According to r²SCAN+D3(BJ), Ga substituting for Sn (site 1 of 2) in Sn3GeO8 (space group Cmmm) (1 in 6) (remark: doubtful: it includes the strain energy of another functional's geometry) has a substitution energy E_sub of 1.81 eV.

At the r²SCAN level, the (001) surface plane of stishovite (silicon dioxide) (space group #136) (6.7 Å slab) shows an electron affinity of 4.18 eV. Experiment gives SiO2 (phase not stated) an electron affinity of 0.9 eV.

At the PBE level, the (100) surface plane of hafnium tungsten oxide HfWO4 (space group #2) (5.0 Å slab) shows an E_vac − E_VBM of 3.48 eV.

According to r²SCAN, intermetallic Zr2Ga (space group #140) has a ΔHf of -0.54 eV/atom. In experiments on Zr2Ga (I4/mcm), the formation enthalpy is -160 kJ/mol (give or take 0.022, by direct synthesis calorimetry).

According to r²SCAN, NaLaOSe (space group #160) (remark: doubtful: it includes the strain energy of another functional's geometry) has a ΔHf of -2.35 eV/atom.

According to HSE06@PBE, the (010) surface plane of tin silicide SnSi5 (space group #44) (slab thickness 17.8 Å, H-passivated) has an electron affinity of 3.47 eV.

According to PBEsol, neutral Te_Pt (next to 1 S, 3 Se and 2 Te) in Pt2SSe2Te (space group #8) (36 atoms per supercell) has an average outward relaxation of the first-neighbor shell around the defect of 0.206 Å and a largest displacement magnitude among host-lattice atoms of 0.345 Å.

At the r²SCAN level, the cadmium zinc telluride CdZnTe2 (space group #156) shows an a of 4.460 Å, a c lattice constant of 7.393 Å, a density ρ of 5.644 g/cm^3, an average distance from each atom to its closest neighbor of 2.701 Å and a minimum nearest-neighbour distance of 2.651 Å.

At the PBE+D3(BJ) level, a 2D sheet of indium monotelluride (InTe) (space group #160) (layer count 2) shows a hole effective mass mh* harmonically averaged over directions of 1.086 m_e.

According to MS2, neutral Vac_Ta (site 1 of 2) in titanium tungsten tantalum carbide TiWTaC3 (space group #6) (24-atom supercell, elemental reference states) (remark: doubtful: it includes the strain energy of another functional's geometry) has an energy of formation of 4.43 eV.

According to PBE0@PBE, TaNb2BiO10 (space group Amm2) has a calculated max. energy gap near EF of 3.487 eV and a calculated E_LUMO − E_HOMO of 3.487 eV.

According to SCAN, neutral Vac_Ge (site 2 of 2) in Si2CGe (space group #160) (32-atom supercell, elemental reference states) (remark: doubtful: it includes the strain energy of another functional's geometry) has an energy of formation of -0.31 eV.